Simulation summary

ordered Ta₀.₂₅Nb₀.₇₅As [C2, No. 5] by r²SCAN => volume 17.5 Å³ per atom
AGGS [I4̄, No. 82] by HSE => volume 23.1 Å³ per atom
zirconium(IV) nitride [R3̄m, No. 166], +0.8% isotropic strain within the (0001) plane by PET-OMAD-S (machine-learned potential) => volume 12.1 Å³ per atom [measured: unstrained Zr3N4 (I-43d): volume = 10.94 Å³/atom (diffraction)]
ordered YSc₀.₅In₀.₅N₂ [Cmmm, No. 65], under 5 GPa by r²SCAN => volume 13.1 Å³ per atom
ordered CsI₂.₅Cl₀.₅ [R3̄m, No. 166] by r²SCAN => volume 46.7 Å³ per atom
Sc₂Y₂As₃S [Cmmm, No. 65] by r²SCAN => volume 22.1 Å³ per atom
B2 LuZn [Pm-3m] by PET-OMAD-S (machine-learned potential) => volume 20.1 Å³ per atom [measured: volume = 21.27 Å³/atom (diffraction)]
Ga₃P₂Sb [Imm2, No. 44] by r²SCAN => volume 22.8 Å³ per atom
Pt₂W [I4/mmm, No. 139] by DFT-LDA => volume 15.0 Å³ per atom
RhAu₇ [Fm3̄m, No. 225] by PET-OMat-S (machine-learned potential) => volume 17.4 Å³ per atom
layered LiCrO2 [R-3m] by HSE => volume 8.8 Å³ per atom [measured: volume = 8.76 Å³/atom (diffraction)]
Ru7Pd [Im-3m] by LAK => volume 14.7 Å³ per atom